DFT results

With PBEsol, we obtain for GeSi4Sn (space group I-4m2) a cell volume per atom of 22.5 A^3/atom.

With HSE06, we obtain for dhcp Pd (space group P63/mmc) a cell volume per atom of 14.9 A^3/atom. When Pd (Fm-3m) is measured, the volume is 14.71 Å³/atom (diffraction).

Calculations on Cd2STe (space group Pmn21) (at 0.5 GPa) with PBEsol yield a cell volume per atom of 28.7 A^3/atom.

With PBEsol, we obtain for AgAuTeY2 (space group Amm2) a cell volume per atom of 25.6 A^3/atom.

Calculations on Co5Ni (space group P4/mmm) with MEAM (force field) yield a cell volume per atom of 11.0 A^3/atom.

Calculations on cubic PZr with LDA yield a cell volume per atom of 17.6 A^3/atom. Measurements on it find a volume of 18.30 Å³/atom (diffraction).

Calculations on LiNa2S4Ta (space group P-42m) (+2% uniaxial strain along [100]) with PET-OMat-S+D3(BJ) (machine-learned potential) yield a cell volume per atom of 34.6 A^3/atom.

Calculations on BiCu4Sn (space group F-43m) with r²SCAN+SOC yield a cell volume per atom of 16.3 A^3/atom.